Calculations on intermetallic Co2Ni3 in I4/mmm, #139 (gap: HSE06) with Meep, on PBEsol yield a mask ΔBF between two pitches of 10.2 nm and a contrast for dense lines and spaces on the mask of 93.3 %.
Calculations on calcium tantalum oxide (CaTa4O11) in P6_322, #182 with r2SCAN yield an atomic volume of 12.9 Å3/atom. Measurements on it find a volume of 12.81 Å³/atom (diffraction).